Simulation summary

Measurements on SnS2 (P-3m1) find a band gap of 2.27 eV (monolayer). Within LDA, an ultrathin sheet of 2H-SnS2 (1 layer) is found to have a calculated band-gap energy of 1.40 eV.

Within GGA-PBE, Li4H3O3Cl in P2_1/m is found to have an enthalpy of formation of -1.64 eV/atom.

A neutral Ta-on-Nb antisite in TaNbP2 in Imm2 (under -2% of biaxial strain in the (001) plane ({001} on the underlying tetragonal axes), 36-atom cell, from the pure elements) was studied in PET-OMat-S+D3(BJ) (machine-learned potential), where its defect formation enthalpy ΔHf equals 0.10 eV.

Within LDA, K2AgTaS4 in Fddd is found to have a calculated minimum direct energy gap of 2.364 eV.

Within GGA-PBE, neutral Zn on the Pd site (Zn_Pd) (site 1 of 2) in Pd2Zn in Pnma (24-atom cell) is found to have an avg. 1NN radial relaxation around the defect (+ outward, − inward) of -0.013 Å and a maximum host-atom displacement Δr_max of 0.146 Å.

ordered Sn0.5Si0.125Ge0.375 in P3m1 was studied in GGA-PBEsol, where its density of states N(E) averaged over approximately EF ± 0.4 eV equals 0.140 states/eV per atom.

The (11-20) surface of TiNiSi4 in R-3m (5.5 Å film) was studied in SevenNet-l3i5 (machine-learned potential), where its E_surf equals 1.51 J m-2.

Ge2WCrTe6 in R3 was studied in LDA, where its magnetization M equals 0.45 Bohr magnetons per atom.

The (11-20) face of L11 NiCu (4.9 Å film) was studied in GGA-PBEsol, where its magnetization M equals 0.18 Bohr magnetons per atom.

Within GGA-PBE, a (110)-oriented slab of ordered Ta0.5Nb0.5Tc (about 9 Å thick, with Zr for the outermost Ta) is found to have a nearest-neighbor distance averaged over all atoms of 2.681 Å, a distance between the outermost atomic planes of 7.068 Å and a first-neighbor distance from a substitutional site to the film's host atoms of 2.804 Å.

ordered PbTe0.5S0.5 in P4/mmm was studied in r²SCAN (remark: doubtful: the cell and its end members may not have kept one structure), where its ΔH_mix relative to PbS (Fm-3m) and PbTe (Fm-3m) equals 90.85 meV atom⁻¹.

Zr3CN2 in Immm was studied in PET-OMAD-S (machine-learned potential), where its transverse acoustic velocity vT in polycrystalline form equals 4.494 km s⁻¹ and its θD from the mean sound velocity equals 646.3 K.

Within GGA-PBEsol, the (1 0 0) face of ordered Sc0.75In0.25N in I4/mmm (4.5 Å film) is found to have an E_surf of 1.13 J m-2.

Within r²SCAN, a neutral Sc vacancy in ScInAlN3 in P-3m1 (48-atom cell) is found to have a total magnetic moment per cell of 3 Bohr magnetons and a largest on-site spin moment of 0.445 Bohr magnetons.

A (100)-oriented slab of ordered Zr0.5Ti0.5Si (about 7 Å thick (on the ordered crystal's own axes), with Co for the outermost Ti) was studied in GGA-PBEsol, where its vacuum work function equals 4.19 eV.

The (0 1 0) face of PbHfS3 in Pnma (5.7 Å film) was studied in GGA-PBE, where its nearest-neighbor distance averaged over all atoms equals 2.473 Å, its z_max − z_min of the slab's atomic positions equals 6.370 Å and its minimum nearest-neighbour distance equals 2.350 Å.

ordered Cd0.8Hg0.2Te in Imm2 was studied in GGA-PBE (remark: doubtful: the gap is so narrow that the bands may be inverted), where its directionally averaged hole effective mass (harmonic mean) equals 0.067 mₑ.

Within GGA-PBE, In substituting for Si in SrAl2Si2 in P-3m1 (1 in 12) is found to have a density of states N(E) averaged over approximately EF ± 0.4 eV of 0.194 states/eV per atom.

An ultrathin sheet of ordered Sn0.25Ge0.25Si0.5CrSe3 was studied in LDA, where its largest on-site spin moment equals 3.392 Bohr magnetons.

A neutral As-site vacancy (V_As) (6-fold site) in WAs2 in C2/m (36-atom cell, As-rich) was studied in MACE-MPA-0 (machine-learned potential), where its defect formation enthalpy ΔHf equals 1.64 eV.

Within GGA-PBEsol, Zn3SeTe2 in Imm2 is found to have a cell volume per atom of 26.0 Å3/atom.

A neutral N interstitial in Li2PNO2 in Cmc21 (48-atom cell) was studied in PBE+D3, where its calculated largest Eg near the Fermi energy equals 3.717 eV and its calculated gap between the highest occupied and lowest unoccupied levels equals 1.030 eV.

Within PBE+U, cubic K2CrF6 (remark: doubtful) is found to have a density of states N(E) averaged over approximately EF ± 0.4 eV of 0.420 states/eV per atom and a spin polarisation in the vicinity of the Fermi level of 100 %.

Within LDA+U, AgFeMo2O8 in P2 (remark: not the ground state) is found to have a largest on-site spin moment of 4.189 Bohr magnetons.

Within GGA-PBEsol, the (0 1 0) face of ordered ZnS0.5Se0.5 in Pmc2_1 (13.7 Å film) (remark: doubtful: it includes the strain energy of another functional's geometry) is found to have an E_surf of 0.46 J m-2.

Experiment gives GaTe0.5Se0.5 (alloy, monoclinic, C2/m) a band gap of 1.8 eV (nanostructure, photoluminescence). Ga2TeSe in P63mc was studied in r2SCAN+D3(BJ), where its calculated band-gap energy equals 0.92 eV.

RbKCl2 in R-3m was studied in GGA-PBEsol, where its cell volume per atom equals 32.5 Å3/atom.

BaSrCu4B4O12 in I422 was studied in SCAN (remark: not the ground state), where its calculated band-gap energy equals 1.26 eV.

A neutral H interstitial defect (H_i) in ordered Ge1.5SnSi0.5N4 in Pm (28-atom cell) was studied in GGA-PBEsol, where its maximum host-atom displacement Δr_max equals 0.702 Å.

Within PET-OMAD-S (machine-learned potential), a neutral Mo-site vacancy (V_Mo) (site 3 of 5) in ordered W0.125Mo0.875N in Cm (32-atom cell, from the pure elements) is found to have a defect formation enthalpy ΔHf of 1.33 eV.

Pd2IrNiSi8 in P2/m was studied in GGA-PBEsol, where its cell volume per atom equals 14.9 Å3/atom.

N replacing O (N_O) (next to 1 Cd, 3 Mg and 2 Zn) in ordered Mg0.5Cd0.25Zn0.25O in C2/m (25% N) was studied in GGA-PBEsol (remark: doubtful: the moment doesn't fit the electron count, so bands are partly filled on this k-mesh), where its total magnetic moment per cell equals 0.750 Bohr magnetons and its largest on-site spin moment equals 0.339 Bohr magnetons.